Calculated properties

orthorhombic NbOF<sub>3</sub> (P2<sub>1</sub>2<sub>1</sub>2<sub>1</sub>) by DFT-HSE06 → calculated minimum vertical gap between the valence and conduction bands 5.43 eV
tetragonal BeGeN<sub>2</sub> (P-4m2) by DFT-HSE06 → calculated minimum vertical gap between the valence and conduction bands 4.34 eV, bandgap calculated with spin–orbit coupling (SOC) 4.34 eV, crystallographic density D<sub>x</sub> 4.98 g/cm^3, energy above the convex hull of competing phases 5 meV atom⁻¹; vs observed: BeGeN2 (Pmc21): band gap = 4.9 eV (powder, diffuse reflectance)
tetragonal AgYO<sub>2</sub> (I4<sub>1</sub>/amd) by DFT-HSE06 → calculated minimum vertical gap between the valence and conduction bands 3.17 eV
tetragonal NH<sub>4</sub>ZnF<sub>3</sub> (P-4m2) by DFT-HSE06 → calculated minimum vertical gap between the valence and conduction bands 7.74 eV
tetragonal Au<sub>2</sub>MgO<sub>4</sub> (I4<sub>1</sub>/a) by DFT-HSE06 → calculated minimum vertical gap between the valence and conduction bands 3.10 eV, crystallographic density D<sub>x</sub> 9.63 g/cm^3, energy above the convex hull of competing phases 54 meV atom⁻¹
rhombohedral Sr<sub>3</sub>InB<sub>3</sub>O<sub>9</sub> (R-3) by DFT-r2SCAN → calculated minimum vertical gap between the valence and conduction bands 4.65 eV
orthorhombic SnBe<sub>2</sub>Cs<sub>4</sub>GeTe<sub>8</sub> (F222) by DFT-HSE06 → calculated minimum vertical gap between the valence and conduction bands 1.84 eV, bandgap calculated with spin–orbit coupling (SOC) 1.57 eV
spinel Rh<sub>2</sub>MnO<sub>4</sub> by DFT-HSE06 → calculated minimum vertical gap between the valence and conduction bands 2.76 eV, crystallographic density D<sub>x</sub> 6.79 g/cm^3, energy above the convex hull of competing phases -62 meV atom⁻¹
orthorhombic AlZnSbTe (Pmn2<sub>1</sub>) by DFT-HSE06 → calculated minimum vertical gap between the valence and conduction bands 2.22 eV
B<sub>2</sub>O<sub>3</sub>-II by DFT-HSE06 → calculated minimum vertical gap between the valence and conduction bands 10.89 eV, crystallographic density D<sub>x</sub> 3.11 g/cm^3; vs observed: density = 3.11 g/cm³ (B2O3-II)
monoclinic MgCa<sub>3</sub>B<sub>8</sub>O<sub>16</sub> (Pc) by DFT-HSE06 → calculated minimum vertical gap between the valence and conduction bands 7.69 eV
cubic AuAgCs<sub>2</sub> (Fm-3m) by r2SCAN+rVV10 → calculated minimum vertical gap between the valence and conduction bands 0.82 eV
trigonal Ga<sub>2</sub>HgSi<sub>6</sub>Se<sub>2</sub> (P-3m1) by r2SCAN+rVV10 → calculated minimum vertical gap between the valence and conduction bands 1.30 eV
Cs3LiMgSe2I2 (I-4m2) by DFT-HSE06 → calculated minimum vertical gap between the valence and conduction bands 4.10 eV, bandgap calculated with spin–orbit coupling (SOC) 3.94 eV
monoclinic Ti<sub>3</sub>PbO<sub>7</sub> (Cm) by DFT-HSE06 → calculated minimum vertical gap between the valence and conduction bands 3.59 eV, bandgap calculated with spin–orbit coupling (SOC) 3.49 eV, crystallographic density D<sub>x</sub> 5.75 g/cm^3, energy above the convex hull of competing phases 67 meV atom⁻¹; vs observed: Ti3PbO7 (monoclinic, P21/m): density = 5790 kg/m³, or 5.79 g/cm³
orthorhombic Tl<sub>2</sub>SiTe<sub>4</sub> (Pnma) by r2SCAN+rVV10 → calculated minimum vertical gap between the valence and conduction bands 0.76 eV